Simulation summary

[rVV10] PbBrI (space group P2₁/m, #11), under biaxial strain of +1% in the (100) plane: strain energy per atom = 0.608 meV per atom, mean in-plane stress σ∥ (positive = tensile) = 0.241 GPa
[GGA-PBEsol] In₃Al₂N₄Sb (space group Imm2, #44) (remark: without LO-TO splitting): ω_max(Γ) = 663 cm^-1
[GGA-PBEsol] TiCoAgCu (space group P4mm, #99), P = 4 GPa: density of states within about 0.2 eV of the Fermi energy = 0.900 states/eV per atom, average vF = 2.136 10⁵ m/s, ħω_p (directional average) = 3.699 eV, Drude plasma frequency for light polarized in the basal plane = 4.131 eV, Drude plasma energy ħω_p along the c axis = 2.631 eV, direction-averaged resistivity scaling figure of merit (ρ0λ) = 11.61 10⁻¹⁶ Ω m²
[r2SCAN+D3(BJ)-ATM] BaPtAu₄ (space group Cmmm, #65): density of states within about 0.4 eV of the Fermi energy = 0.283 states/eV per atom, ΔH_mix relative to BaPt₅ (P6/mmm) and BaAu₅ (P6/mmm) = -42.96 meV per atom
[rMGGAC] ordered Ga₀.₅Al₀.₅P₀.₅Sb₀.₅ (space group Pmm2, #25): hole effective mass (harmonic mean over directions) = 0.245 m_0
[r²SCAN] GaAl₆Sb₇ (space group R3m, #160): hole effective mass (harmonic mean over directions) = 0.178 m_0
[r2SCAN+SOC] TaNb₂N₅ (space group Cmc2₁, #36): mean atomic volume = 12.8 Å^3/atom
[r²SCAN] ordered Hg₀.₅Zn₀.₅PbTe₂ (space group C2/m, #12): Pb-site bond length averaged over the 6 nearest neighbours = 3.248 angstrom
[HSE] Mg₂VTaN₄ (space group P2/m, #10), in the unit cell of Mg₂TiTaN₄: highest spin magnetic moment among all atomic sites = 1.583 μB
[PET-OMat-S (machine-learned potential)] A15 tungsten: mean atomic volume = 16.4 Å^3/atom [experimental value: volume = 16.42 Å³/atom (diffraction)]
[SOGGA11] niobium arsenide (NbAs) (space group I4₁md, #109), under biaxial strain of -1.2% in the (100) plane: min. optical phonon freq. at Γ (imag. as negative) = 141.7 cm^-1
[PET-OMAD-S (machine-learned potential)] CaCuZn (space group Imma, #74) (remark: without LO-TO splitting): ω_max(Γ) = 214 cm^-1
[HSE] ordered Cs₀.₅Na₀.₅CdSb (space group P3̄m1, #164) (remark: without LO-TO splitting): ω_max(Γ) = 167 cm^-1
[GW (G0W0 from r2SCAN)] Mg₃VO₄ (space group P2/c, #13), under biaxial strain of -1.2% in the (100) plane: calculated smallest direct gap = 3.404 eV
[PET-OMat-S (machine-learned potential)] Hf₄SiC₂As (space group P6̄m2, #187): single-crystal elastic constant C44 = 129.9 GPa, Poisson's ratio from the Hill-averaged bulk and shear moduli = 0.252, vL (polycrystal) = 5.200 km s⁻¹, transverse elastic wave velocity in the polycrystal = 2.993 km s⁻¹, Debye temperature derived from elastic moduli = 394.5 K
[r²SCAN] MoIr₅ (space group Cmmm, #65): lattice parameter a = 3.859 angstrom, lattice parameter b = 11.54 angstrom, c-axis lattice parameter = 3.874 angstrom, mass density = 20.36 g cm⁻³, ⟨dNN⟩ = 2.690 angstrom, shortest Ir–neighbor distance in the first coordination shell = 2.674 angstrom
[GGA-PBEsol] V₄GaGeC₂ (space group P6̄m2, #187): mean atomic volume = 11.6 Å^3/atom
[r²SCAN] AlBP₂ (space group P4̄m2, #115), under biaxial strain of +0.5% in the (001) plane: min. optical phonon freq. at Γ (imag. as negative) = 204.1 cm^-1, average κL at 300 K = 88.82 W/(m·K), κL (⊥ c, 300 K) = 94.56 W/(m·K), lattice thermal conductivity in the c direction at 300 K = 77.35 W/(m·K), average κL at 300 K (isotopically pure) = 90.25 W/(m·K)
[GGA-PBEsol] YScCSe (space group P-3m1) (remark: doubtful): phonon-limited basal-plane resistivity at 300 K = 73.65 μΩ-cm, 300 K lattice-scattering resistivity along c = 176.2 μΩ-cm, electron-phonon coupling strength λ = 0.215, mean free path of electrons at 300 K = 9.698 nm
[GGA-PBEsol] MnBeZn₂O₄ (space group I4̄2m, #121), -2.4% uniaxial strain parallel to [110]: highest spin magnetic moment among all atomic sites = 4.003 μB, strain energy per atom = 2.652 meV per atom, uniaxial stress (tension positive) = -3.302 GPa
[GGA-PBEsol] Na₂CdOTe (space group P4/mmm, #123): G_VRH = 29.04 GPa, E_VRH = 73.38 GPa, single-crystal elastic constant C11 = 87.42 GPa, single-crystal elastic constant C12 = 15.76 GPa, single-crystal elastic constant C13 = 40.08 GPa, single-crystal elastic constant C33 = 113.3 GPa
[MACE-MPA-0 (machine-learned potential)] Cu₂CdGeSe₃Te (space group Cm, #8): min. optical phonon freq. at Γ (imag. as negative) = 45.78 cm^-1
[PET-OMat-S (machine-learned potential)] TaWMoN₃ (space group R3, #146): G_VRH = 176.1 GPa, E_VRH = 453.9 GPa, single-crystal elastic constant C11 = 608.9 GPa, single-crystal elastic constant C12 = 217.3 GPa, single-crystal elastic constant C13 = 233.8 GPa, single-crystal elastic constant C33 = 637.3 GPa
[r²SCAN] ScPdCuNi₃ (space group R3m, #160): ΔHf = -0.35 eV per atom